Calculations on Ru2Ta3O10 (space group P42/mnm) with r2SCAN (remark: the magnetic order is undecided) yield a highest magnetic moment on any atom of 0.31 Bohr magnetons, a saturation magnetisation μ_0M_s of 0.07 T, an absolute spin polarisation at the Fermi level of 100 % and an energy change from FM to the most stable non-FM ordering of 1 meV per magnetic atom.

With r2SCAN, we obtain for MnCo6Al5 (space group Cmmm) a highest magnetic moment on any atom of 3.20 Bohr magnetons, a saturation magnetisation μ_0M_s of 0.00 T, an absolute spin polarisation at the Fermi level of 0.00 % and an energy change from FM to the most stable non-FM ordering of -10 meV per magnetic atom.

Calculations on ThCoNiH2 (space group P63/mmc) with r2SCAN yield a highest magnetic moment on any atom of 1.03 Bohr magnetons, a saturation magnetisation μ_0M_s of 0.00 T, an absolute spin polarisation at the Fermi level of 0.00 % and an energy change from FM to the most stable non-FM ordering of -26 meV per magnetic atom.

Calculations on CeGeAsO6 (space group P312) with HSE06 (remark: the magnetic order is undecided) yield a highest magnetic moment on any atom of 0.95 Bohr magnetons, a saturation magnetisation μ_0M_s of 0.11 T and an energy change from FM to the most stable non-FM ordering of 0.0 meV per magnetic atom.

Calculations on nickel metasilicate (NiSiO3) (space group P21/c) with r2SCAN yield a highest magnetic moment on any atom of 1.67 Bohr magnetons, a saturation magnetisation μ_0M_s of 0.00 T and an energy change from FM to the most stable non-FM ordering of -3 meV per magnetic atom.

With r2SCAN, we obtain for NiCr3Ru4(BO3)8 (space group P1) (remark: the magnetic order is undecided) a highest magnetic moment on any atom of 2.41 Bohr magnetons, a saturation magnetisation μ_0M_s of 0.13 T, an absolute spin polarisation at the Fermi level of 18 % and an energy change from FM to the most stable non-FM ordering of -20 meV per magnetic atom.

Calculations on Ba2CuO3 (space group Immm) with r²SCAN+U yield a highest magnetic moment on any atom of 0.50 Bohr magnetons and a saturation magnetisation μ_0M_s of 0.00 T.

Calculations on NdCuGe (space group I41md) with r2SCAN (remark: 4f moments left out; the magnetic order is undecided) yield a highest magnetic moment on any atom of 0.06 Bohr magnetons, a saturation magnetisation μ_0M_s of 0.04 T and an absolute spin polarisation at the Fermi level of 17 %.

Calculations on Ba2NiNbO6 (space group R3m) with r²SCAN+U (remark: the magnetic order is undecided) yield a highest magnetic moment on any atom of 1.72 Bohr magnetons, a saturation magnetisation μ_0M_s of 0.09 T, an absolute spin polarisation at the Fermi level of 100 % and an energy change from FM to the most stable non-FM ordering of 0.0 meV per magnetic atom.

Calculations on Eu6ClF13 (space group P21/m) with r2SCAN (remark: the magnetic order is undecided) yield a highest magnetic moment on any atom of 6.51 Bohr magnetons, a saturation magnetisation μ_0M_s of 1.56 T and an energy change from FM to the most stable non-FM ordering of 0.0 meV per magnetic atom.

Calculations on Zr2VMnGe2 (space group P-4m2) with r2SCAN yield a highest magnetic moment on any atom of 3.33 Bohr magnetons, a saturation magnetisation μ_0M_s of 0.00 T and an absolute spin polarisation at the Fermi level of 0.00 %.

With r2SCAN, we obtain for IrVO4 (space group Cmmm) (remark: the magnetic order is undecided) a highest magnetic moment on any atom of 0.80 Bohr magnetons, a saturation magnetisation μ_0M_s of 0.13 T, an absolute spin polarisation at the Fermi level of 32 % and an energy change from FM to the most stable non-FM ordering of 0.0 meV per magnetic atom.

With r2SCAN, we obtain for MnWN2 (space group P63/mmc) a highest magnetic moment on any atom of 3.99 Bohr magnetons, a saturation magnetisation μ_0M_s of 0.00 T and an energy change from FM to the most stable non-FM ordering of -151 meV per magnetic atom.

Calculations on melilite Sr2CoSi2O7 with HSE06 yield a highest magnetic moment on any atom of 2.52 Bohr magnetons, a saturation magnetisation μ_0M_s of 0.00 T and an energy change from FM to the most stable non-FM ordering of -3 meV per magnetic atom. When it is measured, the ordered moment is 2.86 μB (single crystal, for Co, 2.3 K, single-crystal neutron diffraction) and the saturation moment per atom is 0.2917 μB (single crystal, in a saturating field, 2 K, high-field magnetization up to 32 T).

With r²SCANh, we obtain for Ca7BiGa16Se16S16 (space group P2) (remark: the magnetic order is undecided) a highest magnetic moment on any atom of 0.32 Bohr magnetons and a saturation magnetisation μ_0M_s of 0.01 T.

With HSE06, we obtain for CeMn2Hf2O8 (space group C2/m) a highest magnetic moment on any atom of 4.02 Bohr magnetons, a saturation magnetisation μ_0M_s of 0.00 T and an energy change from FM to the most stable non-FM ordering of -41 meV per magnetic atom.

Calculations on Ni13Pt11 (space group P-3m1) with r2SCAN yield a highest magnetic moment on any atom of 1.01 Bohr magnetons, a saturation magnetisation μ_0M_s of 0.52 T, an absolute spin polarisation at the Fermi level of 49 % and an energy change from FM to the most stable non-FM ordering of 37 meV per magnetic atom.

With r2SCAN, we obtain for Mo3NiPt2 (space group Pmma) (remark: the magnetic order is undecided) a highest magnetic moment on any atom of 0.21 Bohr magnetons, a saturation magnetisation μ_0M_s of 0.03 T and an energy change from FM to the most stable non-FM ordering of 0.0 meV per magnetic atom.

Calculations on TaNiB2 (space group Cmcm) with r2SCAN (remark: the magnetic order is undecided) yield a highest magnetic moment on any atom of 0.44 Bohr magnetons, a saturation magnetisation μ_0M_s of 0.00 T, an absolute spin polarisation at the Fermi level of 0.00 % and an energy change from FM to the most stable non-FM ordering of -2 meV per magnetic atom.

Calculations on Hf15Re9Ir8 (space group F-43m) with r2SCAN yield a highest magnetic moment on any atom of 0.65 Bohr magnetons, a saturation magnetisation μ_0M_s of 0.03 T, an absolute spin polarisation at the Fermi level of 17 % and an energy change from FM to the most stable non-FM ordering of 26 meV per magnetic atom.

Calculations on Ru4Al3 (space group R-3) with r2SCAN yield a highest magnetic moment on any atom of 1.44 Bohr magnetons, a saturation magnetisation μ_0M_s of 0.00 T, an absolute spin polarisation at the Fermi level of 0.00 % and an energy change from FM to the most stable non-FM ordering of -7 meV per magnetic atom.

Calculations on KTi4As3O2 (space group P4/mmm) with r2SCAN (remark: the magnetic order is undecided) yield a highest magnetic moment on any atom of 0.27 Bohr magnetons, a saturation magnetisation μ_0M_s of 0.00 T, an absolute spin polarisation at the Fermi level of 0.00 % and an energy change from FM to the most stable non-FM ordering of -4 meV per magnetic atom.

Calculations on Zr6Ga2C (space group P21/c) with r2SCAN (remark: the magnetic order is undecided) yield a highest magnetic moment on any atom of 0.08 Bohr magnetons, a saturation magnetisation μ_0M_s of 0.07 T and an absolute spin polarisation at the Fermi level of 16 %.

With r2SCAN, we obtain for GdCu11(BO4)(PO4)3 (space group Cm) (remark: the magnetic order is undecided) a highest magnetic moment on any atom of 6.84 Bohr magnetons, a saturation magnetisation μ_0M_s of 0.21 T and an energy change from FM to the most stable non-FM ordering of 0.0 meV per magnetic atom.

Calculations on PaPt3 (space group Pm-3m) with r2SCAN yield a highest magnetic moment on any atom of 0.73 Bohr magnetons, a saturation magnetisation μ_0M_s of 0.16 T, an absolute spin polarisation at the Fermi level of 85 % and an energy change from FM to the most stable non-FM ordering of 11 meV per magnetic atom.

Calculations on Ti4In2N (space group I41/amd) with r2SCAN yield a highest magnetic moment on any atom of 0.26 Bohr magnetons, a saturation magnetisation μ_0M_s of 0.00 T, an absolute spin polarisation at the Fermi level of 0.00 % and an energy change from FM to the most stable non-FM ordering of -7 meV per magnetic atom.

With r2SCAN, we obtain for Mn8Pd15Ge8F (space group F-43m) a highest magnetic moment on any atom of 4.06 Bohr magnetons, a saturation magnetisation μ_0M_s of 0.86 T, an absolute spin polarisation at the Fermi level of 38 % and an energy change from FM to the most stable non-FM ordering of 9 meV per magnetic atom.

Calculations on Ru2Ir3B3 (space group P-6m2) with r2SCAN yield a highest magnetic moment on any atom of 0.58 Bohr magnetons, a saturation magnetisation μ_0M_s of 0.12 T and an absolute spin polarisation at the Fermi level of 7 %.

Calculations on AlRuSi14N32 (space group P1) with r2SCAN yield a highest magnetic moment on any atom of 1.34 Bohr magnetons, a saturation magnetisation μ_0M_s of 0.00 T and an energy change from FM to the most stable non-FM ordering of -5 meV per magnetic atom.

With r2SCAN, we obtain for Mn3Co2As5 (space group P63/mmc) a highest magnetic moment on any atom of 3.71 Bohr magnetons, an absolute spin polarisation at the Fermi level of 30 % and an energy change from FM to the most stable non-FM ordering of 12 meV per magnetic atom.

With HSE06, we obtain for nickel niobate (NiNb2O6) (space group P42/mnm) a highest magnetic moment on any atom of 1.72 Bohr magnetons, a saturation magnetisation μ_0M_s of 0.00 T and an energy change from FM to the most stable non-FM ordering of -3.6 meV per magnetic atom.

With HSE06, we obtain for Ca3Cu12SnO16 (space group C2/m) (remark: the magnetic order is undecided) a highest magnetic moment on any atom of 0.68 Bohr magnetons and a saturation magnetisation μ_0M_s of 0.07 T.